| Compound | Case | Functional | Calculated Eg (direct) [eV] | expt. |
|---|---|---|---|---|
| c-boron phosphide | biaxially strained by +2.25% in the (001) plane | GW (G₀W₀@PBEsol) | 3.929 | BP (F-43m): smallest direct gap = 4.25 eV (film, photo- and electroreflectance) |